{"formula": "hexagonal BaFe12O19 (barium hexaferrite)", "sg": "P6_3/mmc", "xc": "PBE+U", "Fe spin moment [μ_B]": 3.86, "O spin moment [μ_B]": 0.38, "observed": "ordered moment 4.27 μB (single crystal, for Fe, 4 K, single-crystal neutron diffraction)"}
{"formula": "CdCl2-type ferrous chloride", "xc": "PBE+U", "Fe spin moment [μ_B]": 3.59, "observed": "ordered moment 4.4 μB (hexagonal, for Fe, neutron diffraction)"}
{"formula": "α-iron orthosilicate", "xc": "LAK", "Fe spin moment [μ_B]": 3.48, "observed": "ordered moment 4.27 μB (olivine, for Fe, 40 K, neutron powder diffraction)"}
{"formula": "magnetoplumbite (lead hexaferrite)", "xc": "revPBE+D3", "remark": "D3 may have made this false", "Fe spin moment [μ_B]": 3.58, "O spin moment [μ_B]": 0.40}